Within r2SCAN, tetragonal VCu₂Ge (space group I4/mmm, No. 139) (uniaxial strain ε = -1% along [110]) is found to have an atomic volume of 12.9 Å^3/atom.

Within SevenNet-0 (machine-learned potential), rhombohedral NiAuSn₆ (space group R3̄, No. 148) is found to have an atomic volume of 24.8 Å^3/atom.

K2TaAlO6 (space group Fm-3m) (-1.5% uniaxial strain along [001]) was studied in r²SCAN+SOC, where its atomic volume equals 11.8 Å^3/atom.

cubic CTe₂ (carbon ditelluride) (space group Pa3̄, No. 205) (under 2 GPa pressure) was studied in rVV10, where its atomic volume equals 30.5 Å^3/atom.

Within rVV10, CS2 (space group P42/mnm) (at 2 GPa) is found to have an atomic volume of 22.0 Å^3/atom.

beta-GaSe (space group P63/mmc) (+1% uniaxial strain along [11-20]) was studied in MACE-MPA-0+D3(BJ) (machine-learned potential), where its atomic volume equals 25.0 Å^3/atom. When unstrained GaSe (P63/mmc) is measured, the volume is 24.24 Å³/atom (diffraction).

Pb2Mn2STe3 (space group C2/m) was studied in MACE-MPA-0 (machine-learned potential) (remark: not the ground state), where its atomic volume equals 27.5 Å^3/atom.

tetragonal SnTiSe₄ (space group P4̄2c, No. 112) (under 3 GPa pressure) was studied in r2SCAN, where its atomic volume equals 26.8 Å^3/atom.

tetragonal CuCo₂Al₃ (space group I4/mmm, No. 139) was studied in PBEsol, where its atomic volume equals 11.8 Å^3/atom.

orthorhombic V₂Pt₃ (space group Cmcm, No. 63) was studied in r2SCAN, where its atomic volume equals 14.3 Å^3/atom.

Within PBEsol, Ru3Ni2Al5 (space group P2/m) is found to have an atomic volume of 12.6 Å^3/atom.

orthorhombic LaTlS₂ (space group Imma, No. 74) was studied in PBEsol, where its atomic volume equals 27.0 Å^3/atom.

Within PBEsol, tetragonal Y₂AuAg₃ (space group P4mm, No. 99) is found to have an atomic volume of 20.4 Å^3/atom.

monoclinic TiMo₂NiSi₄ (space group Pm, No. 6) was studied in PBEsol, where its atomic volume equals 13.5 Å^3/atom.

HfTiVS6 (space group P3m1) was studied in r²SCAN+D3(BJ), where its atomic volume equals 19.6 Å^3/atom.

tetragonal Cu₂PtNiAl₄ (space group P4/mmm, No. 123) was studied in PBEsol, where its atomic volume equals 12.9 Å^3/atom.

Within PBEsol, orthorhombic InSb (indium antimonide) (space group Cmcm, No. 63) ((010) biaxial strain, ε = +0.5%) is found to have an atomic volume of 27.2 Å^3/atom. In the lab, unstrained InSb (F-43m) shows a volume of 33.85 Å³/atom (diffraction).

NiGa2P3 (space group Cm) was studied in PBEsol, where its atomic volume equals 18.4 Å^3/atom.

rhombohedral In₂ScBN₄ (space group R3m, No. 160) was studied in HSE06, where its atomic volume equals 12.9 Å^3/atom.

Co6N (space group P-31m) (spins alternating (0001) planes) was studied in PBEsol, where its atomic volume equals 9.6 Å^3/atom.

Within r2SCAN, SiGe3 (space group I-42d) is found to have an atomic volume of 22.0 Å^3/atom.

trigonal In₃As₂Sb (space group P3̄m1, No. 164) (uniaxial strain ε = +1.2% along [0001]) was studied in PBEsol, where its atomic volume equals 24.3 Å^3/atom.

trigonal ordered Ti₀.₅Hf₀.₅Mn₂ (space group P3̄m1, No. 164) was studied in SevenNet-0 (machine-learned potential), where its atomic volume equals 13.4 Å^3/atom.

tetragonal TiCoNi₂Ge₂ (space group P4mm, No. 99) was studied in PET-OMat-S (machine-learned potential), where its atomic volume equals 13.4 Å^3/atom.

Within r2SCAN, CaPdP (space group Pmc21) is found to have an atomic volume of 19.8 Å^3/atom.

tetragonal Sr₂Zn₃Ga₄Sn (space group P4̄m2, No. 115) was studied in PBEsol, where its atomic volume equals 20.9 Å^3/atom.

Within PBEsol, cubic TaRhNi₄ (space group F4̄3m, No. 216) ((111) biaxial strain, ε = +1%) is found to have an atomic volume of 11.9 Å^3/atom.

rhombohedral LaZrN₂ (space group R3̄m, No. 166) was studied in PET-MAD-S 1.6 (machine-learned potential), where its atomic volume equals 14.6 Å^3/atom.

Within HSE06, monoclinic Ba₂CaMgCd₂P₂As₂ (space group Cm, No. 8) is found to have an atomic volume of 26.3 Å^3/atom.

Within PBEsol, orthorhombic Ta₂CoIrGe₂ (space group Pmc2₁, No. 26) ((100) biaxial strain, ε = -1.2%) is found to have an atomic volume of 14.3 Å^3/atom.

Within PBEsol, rhombohedral In₂Ga₃As₂Sb₃ (space group R3m, No. 160) is found to have an atomic volume of 28.5 Å^3/atom.

Within HSE06, monoclinic Lu₂C₂N₄O (space group C2/c, No. 15) is found to have an atomic volume of 11.4 Å^3/atom.